LuOI (P4/nmm): theory against experiment

Lattice constant a. In the lab it is 3.858 Å and 3.85 Å. Calculations give 3.855 Å with r2SCAN+D3(BJ), 3.855 Å with PBE+D3(BJ) and 3.89 Å with rVV10.

Lattice constant c. In the lab it is 9.189 Å and 9.179 Å. Calculations give 9.201 Å with rVV10, 9.147 Å with r2SCAN+D3(BJ) and 9.076 Å with PBE+D3(BJ).

Volume. In the lab it is 22.80 Å³/atom (293 K, diffraction). Calculations give 21.69 Å³/atom with HSE06+D3, 22.68 Å³/atom with optB86b-vdW, 22.53 Å³/atom with r2SCAN+rVV10, 22.94 Å³/atom with r2SCAN+D4, 22.64 Å³/atom with r2SCAN+D3, 22.1 Å³/atom with PBE+D3(BJ), 25.94 Å³/atom with GGA-PBE, 24.92 Å³/atom with HSE, 21.4 Å³/atom with PBEsol+D3, 23.59 Å³/atom with r²SCAN, 24.96 Å³/atom with BEEF-vdW, 22.54 Å³/atom with vdW-DF3-opt2, 21.87 Å³/atom with MACE-MPA-0+D3(BJ) (machine-learned potential) and 21.9 Å³/atom with PET-OMat-S+D3(BJ) (machine-learned potential).